compound, symmetry, case, lab value, functional, result
Rb4Pd, Cmcm, -, -, r2SCAN+rVV10, ΔHf 0.1 eV/atom
TaNbN2, P3m1, -, -, r2SCAN meta-GGA, ρ_calc 11.66 g cm⁻³; decomposition energy (negative if stable) 24 meV/atom; cohesive energy Ec 7.32 eV/atom; N(EF) 0.10 per eV per atom
Li2HfTaIrPtGa2, R3m, -, -, "r2SCAN with the gap of HSE06, with independent particles", maximum refractive index over all polarization directions at a wavelength of 1550 nm 4.00
Mg3TiVN5, P21, (101)-oriented surface, -, r2SCAN meta-GGA, ionization potential (IP) 4.3 eV
AgPb2Zn2GaW2O12, I41/acd, -, -, r2SCAN+U, magnetic moment 0.0 μB per atom
LiAlSb4O8, P-4b2, -, -, r2SCAN meta-GGA, ρ_calc 5.32 g cm⁻³; decomposition energy (negative if stable) -3 meV/atom; cohesive energy Ec 4.57 eV/atom
Cd3ZnSe4, P-43m, -, -, r2SCAN+rVV10, V/N 27 Å3/atom
Mg2AsI5Br2, P-1, -, -, HSE06 hybrid DFT, calculated direct band gap 3.26 eV; ρ_calc 3.94 g cm⁻³
BaB4O7, P21212, -, "BaB4O7 (monoclinic, P21/c): density = 3.57 g/cm³ (single crystal)", r2SCAN meta-GGA, ρ_calc 4.57 g cm⁻³; decomposition energy (negative if stable) 14 meV/atom; cohesive energy Ec 6.68 eV/atom
Ca4Sc2O5, P-3m1, -, -, r2SCAN meta-GGA, incompressibility 91 GPa
Cs5SnAs3, Pnma, -, -, r2SCAN+rVV10, magnetic moment 0.0 μB per atom
Tl2Ti2O7, P21/c, -, -, r2SCAN meta-GGA, ΔHf -2.2 eV/atom
Sc2O, I41/amd, -, -, r2SCAN meta-GGA, incompressibility 121 GPa
Tl2SeO3, P-3, -, -, "HSE06, on the structure from r2SCAN+rVV10, of the electrons alone, at long wavelengths", HSE06 birefringence 0.036; HSE06 refractive index 2.081
MgWO4, P-1, -, -, DD-r2SCANH with spin-orbit coupling, "DD-r²SCANH direct–fundamental gap difference Eg,dir − Eg 0.15 eV"
La2Ni2I, C2, -, -, r2SCAN meta-GGA, shear modulus G 13 GPa; E-modulus 36 GPa
Sn3Ge, P-4m2, -, -, r2SCAN meta-GGA, ΔHf 0.0 eV/atom
BeAl2C2, I-42d, carriers: electrons, -, "full matrix elements in PBEsol, on HSE06's bands", μn computed using full matrix elements 1700 cm² V⁻¹ s⁻¹
α-HgS, -, temperature: 300, -, r2SCAN+rVV10, "κL along the highest-κ direction at 300 K (r2SCAN, BTE) 1.50 W/mK; direction-averaged phonon thermal conductivity of the isotopically pure crystal at 300 K from the Boltzmann transport equation with r2SCAN 1.15 W/mK; τ_4ph⁻¹/τ_tot⁻¹ for heat-carrying modes (r2SCAN-BTE, T = 300 K) 22.2 %; MFP below which phonons contribute 50% of κ_lat at 300 K (r²SCAN, BTE) 15.0 nm; κL along a at 300 K (BTE, r2SCAN) 0.97 W/mK; κph(300 K) parallel to b from the Peierls–Boltzmann equation at the r²SCAN level 0.97 W/mK"
LiRu4RhPd2, P-3m1, -, -, r2SCAN meta-GGA, V/N 14 Å3/atom
C2H2B3N3, R3m, -, -, r2SCAN+rVV10, calculated band gap Eg 3.5 eV
YFeO3, R3c, -, YFeO3 (Pnma): volume = 11.19 Å³/atom (diffraction), r2SCANh, V/N 12 Å3/atom
Rb2KTe3, Pbam, -, -, r2SCAN+rVV10, calculated Kane energy parameter of the lowest vertical band-to-band transition 0.00 eV
Sc7Ti2TaN10, P-1, -, -, r2SCAN meta-GGA, reflectance difference between polarizations at 555 nm 1 points